[HSE] ZnSnSSe, Br incorporated on the Se sublattice in a sheet, 25% Br (remark: doubtful: the run may have ended in a false, metastable or unconverged electronic or spin state): calculated width of the largest electronic gap close to EF = 0.890 eV, calculated highest occupied to lowest unoccupied eigenvalue gap = 0.000 eV, net spin magnetic moment per cell = 0.500 Bohr magnetons, largest local spin magnetic moment μ_spin = 0.072 Bohr magnetons
[r2SCAN50] modified spinel zinc orthosilicate: calculated width of the largest electronic gap close to EF = 7.844 eV, calculated highest occupied to lowest unoccupied eigenvalue gap = 7.844 eV; vs experimental value: Zn2SiO4 (willemite, R-3): band gap 5.4 eV
[PBE0] orthorhombic CaBaO2 in Pnma: calculated width of the largest electronic gap close to EF = 5.005 eV, calculated highest occupied to lowest unoccupied eigenvalue gap = 5.005 eV
[HSE] orthorhombic Ga2SrSe2Te2 in Cccm, neutral Sr antisite on the Te site, 28-atom cell (remark: doubtful): calculated width of the largest electronic gap close to EF = 0.631 eV
[r²SCAN] monoclinic Cd6S5Se in P2/m, Te incorporated on the Se sublattice, 1 in 4: calculated width of the largest electronic gap close to EF = 0.204 eV, calculated highest occupied to lowest unoccupied eigenvalue gap = 0.204 eV
[r²SCAN] stannite HgCu2GeS4 in I-42m, Te incorporated on the Cu sublattice, 1 in 10: calculated width of the largest electronic gap close to EF = 0.227 eV, calculated highest occupied to lowest unoccupied eigenvalue gap = 0.000 eV; vs experimental value: undoped HgCu2GeS4 (high-temperature orthorhombic, Pmn21): band gap 1.6 eV
[HSE] monoclinic AlCdCuTe3 in Cm: calculated width of the largest electronic gap close to EF = 1.465 eV, calculated highest occupied to lowest unoccupied eigenvalue gap = 1.465 eV
[AK13] cubic zirconium pyrovanadate in Pa-3: calculated width of the largest electronic gap close to EF = 2.985 eV, calculated highest occupied to lowest unoccupied eigenvalue gap = 2.985 eV; vs experimental value: optical gap 2.05 eV (ceramic, 298 K, UV-vis absorption)
[optB86b-vdW+U] HgZn2S2Te in P3m1, As substituting for S (next to 1 Hg and 3 Zn), 1 in 8: calculated width of the largest electronic gap close to EF = 0.275 eV, calculated highest occupied to lowest unoccupied eigenvalue gap = 0.000 eV
[HSE] Cs2MgFeC6N6 in Fm-3m, neutral N vacancy, 32-atom cell (remark: doubtful): calculated width of the largest electronic gap close to EF = 1.956 eV
[DFT-LDA] rhombohedral Cu3LaS3 in R-3, N incorporated on the S sublattice, 1 in 12: calculated width of the largest electronic gap close to EF = 0.978 eV, calculated highest occupied to lowest unoccupied eigenvalue gap = 0.000 eV
[sX-LDA] trigonal HgCd2MgTe4 in P3m1, neutral Te monovacancy (next to 1 Hg and 3 Mg), 32-atom cell: calculated width of the largest electronic gap close to EF = 1.139 eV, calculated highest occupied to lowest unoccupied eigenvalue gap = 1.139 eV
[Hartree-Fock] cubic SnCd4GeO8 in F-43m, neutral Ge antisite on the Sn site, 56-atom cell: calculated width of the largest electronic gap close to EF = 10.74 eV, calculated highest occupied to lowest unoccupied eigenvalue gap = 10.74 eV
[HSE] orthorhombic Al5GaP3Sb3 in Pmm2: calculated width of the largest electronic gap close to EF = 0.768 eV, calculated highest occupied to lowest unoccupied eigenvalue gap = 0.768 eV
[GGA-PBEsol] monoclinic CsC2N5 in C2/c, Al incorporated on the C sublattice (2-fold site), 1 in 8 (remark: doubtful: the cell isn't fully relaxed): calculated width of the largest electronic gap close to EF = 0.627 eV, calculated highest occupied to lowest unoccupied eigenvalue gap = 0.627 eV
[r2SCAN+rVV10] chalcopyrite CdSiAs2 in I-42d, Mo substituting for Cd, 1 in 8: calculated width of the largest electronic gap close to EF = 0.444 eV, calculated highest occupied to lowest unoccupied eigenvalue gap = 0.338 eV; vs experimental value: undoped CdSiAs2 (I-42d): band gap 1.55 eV